Simulation summary

1. LaTa$_4$O$_{12}$ [Im$\bar{3}$m, No. 229]: DFT-r2SCAN density 7.16 g/cm³, energy above competing phases 104 meV/atom, cohesive energy 7.18 eV/atom, states at Fermi level 0.20 per eV per atom
2. ordered MgW$_{0.5}$Mo$_{0.5}$N$_2$ [Pbcm, No. 57]: DFT-r2SCAN volume 9.7 Å³ per atom
3. Cd$_2$BeTe$_3$ [P2$_1$/c, No. 14]: DFT-HSE06 calculated band gap 2.32 eV
4. CaGdTl$_2$ [P4/mmm, No. 123]: DFT-r2SCAN volume 28.1 Å³ per atom
5. strontium metatantalate [P4/mmm, No. 123]: DFT-r2SCAN volume 13.7 Å³ per atom [measured: SrTa2O6 (Pnma): volume = 13.12 Å³/atom (diffraction)]
6. HfZn2Al [P4/mmm], (111) surface: DFT-r2SCAN surface energy 1.89 J/m²
7. Ca$_3$SiO$_4$(O$_2$) [C2/c, No. 15]: DFT-HSE06 calculated least direct gap 5.84 eV
8. Mg8SbP3N12 [Cm], atoms: as cut: DD-RSH-CAM calculated band gap by DD-RSH-CAM 4.83 eV
9. KSmTe$_2$ [R$\bar{3}$m, No. 166]: r²SCAN+rVV10 bulk modulus 31 GPa
10. Cs2MgCl4 [I4/mmm]: r²SCAN+rVV10 formation energy -2.35 eV per atom
11. Heusler Rh$_2$MnGe [Fm$\bar{3}$m, No. 225]: DFT-r2SCAN bulk modulus 209 GPa
12. Mo3AsTe3 [P63/m]: r²SCAN+rVV10 formation energy -0.17 eV per atom
13. Cs$_3$Be$_2$AsS$_2$ [C2/m, No. 12]: HSEsol calculated band gap 2.08 eV
14. Nowotny–Juza LiMgAs, (1 1 1) face: r²SCAN+rVV10 (remark: may be polar) surface energy 0.82 J/m²
15. NaSr$_4$AuS$_4$ [Cmcm, No. 63]: DFT-r2SCAN density 4.31 g/cm³, cohesive energy 4.35 eV/atom, states at Fermi level 0.02 per eV per atom
16. Li$_2$MgZr$_2$N$_4$ [R$\bar{3}$m, No. 166]: DFT-r2SCAN shear modulus 125 GPa, Young's modulus 299 GPa